DFT results

RuCoAl2 (P4/mmm, no. 123) by MACE-MPA-0 (machine-learned potential) → E_form -0.63 eV/atom
ordered GaP0.5As0.25Sb0.25 (P3m1, no. 156), Se-for-Sb substitution, sublattice concentration 1/4 by LDA (remark: doubtful: it includes the strain energy of another functional's geometry) → substitution energy -0.49 eV
bcc Au, (111) surface plane, film thickness 16.2 Å by LDA (remark: doubtful: it includes the strain energy of another functional's geometry) → surface energy γ 1.85 J m-2 [observed: Au (Fm-3m): mean surface energy 1.35 J/m²]
ordered Zr0.5Ti0.5Si (Pmn2_1, no. 31), (100) surface plane, film thickness 7.4 Å by PBEsol → average nearest-neighbor distance 2.487 Å, height difference between the highest and lowest nuclei in the film 5.702 Å, min. internuclear distance 2.372 Å
TiO2(B) (C2/m, no. 12), (110) surface plane, film thickness 3.6 Å by PBEsol → VBM depth below vacuum 7.54 eV [observed: TiO2 (P42/mnm): ionisation energy 8.2 eV ((110) face)]
NiAl2, slab model of the (001) surface, approximately 12 Å in thickness, {001}-oriented in the parent tetragonal frame, germanium in place of the outermost aluminum by PBE (remark: doubtful) → D(E) averaged from about 0.2 eV below to about 0.2 eV above EF 0.397 states/eV per atom
BeZn2S2Se (Imm2, no. 44), (010) surface plane, film thickness 16.7 Å by PBE0@PBE → VBM depth below vacuum 6.90 eV
gamma-Y2Si2O7, (010) surface plane, film thickness 10.8 Å by PBEsol → electron affinity χ 2.33 eV